Simulation summary

At the PET-OMat-S (machine-learned potential) level, AlGaIn4N6 [P3m1, No. 156] (+2% uniaxial strain along [11-20]) shows a cell volume per atom of 14.6 A^3/atom.
At the DFT-PBEsol level, ScPb2TaO6 [Pmm2] (remark: without LO-TO splitting) shows a highest optical phonon frequency at Γ of 741 cm⁻¹. Experiment gives ScPb2TaO6 (Fm-3m) a highest zone-centre phonon of 823 cm⁻¹ (single crystal, Raman scattering).
According to SevenNet-l3i5 (machine-learned potential), Al4Cd [R-3m, No. 166] (-1% uniaxial strain along [11-20]) has a cell volume per atom of 18.3 A^3/atom.
According to SevenNet-0 (machine-learned potential), AlScY2O6 [P4/mmm, No. 123] (remark: without LO-TO splitting) has a highest optical phonon frequency at Γ of 803 cm⁻¹.